{"compound": "GaP", "space_group": "No. 166", "observed": "GaP (F-43m): volume = 20.24 Å³/atom (diffraction)", "method": "LDA", "volume per atom [A^3/atom]": 20}
{"compound": "A-type Y2O3", "space_group": "P-3m1", "observed": "Y2O3 (Ia-3): highest zone-centre phonon = 592 cm⁻¹ (powder, Raman)", "method": "LDA", "remark": "without LO-TO splitting", "highest phonon wavenumber at q = 0 (without LO–TO splitting) [1/cm]": 521}
{"compound": "InScSe2Te", "system": "free-standing 2D crystal", "method": "SevenNet-0 (machine-learned potential)", "remark": "without LO-TO splitting", "highest phonon wavenumber at q = 0 (without LO–TO splitting) [1/cm]": 227}
{"compound": "ordered Na0.5Li0.5S", "space_group": "No. 164", "method": "TPSS", "remark": "doubtful: it includes the strain energy of another functional's geometry", "ΔEf [eV atom⁻¹]": -0.9}
{"compound": "AgAu3Pd", "space_group": "No. 156", "method": "PET-OMat-S (machine-learned potential)", "remark": "without LO-TO splitting", "highest phonon wavenumber at q = 0 (without LO–TO splitting) [1/cm]": 169}
{"compound": "InGaNSb", "space_group": "R3m", "method": "MACE-MPA-0 (machine-learned potential)", "remark": "without LO-TO splitting", "highest phonon wavenumber at q = 0 (without LO–TO splitting) [1/cm]": 465}
{"compound": "Sr2NbTiO6", "space_group": "P4/mmm", "system": "at 8 GPa", "method": "PBEsol", "DOS within ~0.2 eV of EF [states/eV per atom]": 0.180}
{"compound": "GaCuS2", "space_group": "No. 156", "observed": "GaCuS2 (chalcopyrite, I-42d): density = 4.38 g/cm³ (298 K)", "method": "PBE", "mass density [g cm⁻³]": 4.204, "⟨dNN⟩ [angstrom]": 2.271, "unit-cell edge length a [angstrom]": 3.801, "cell length c [angstrom]": 6.231, "min. NN distance for Cu [angstrom]": 2.283}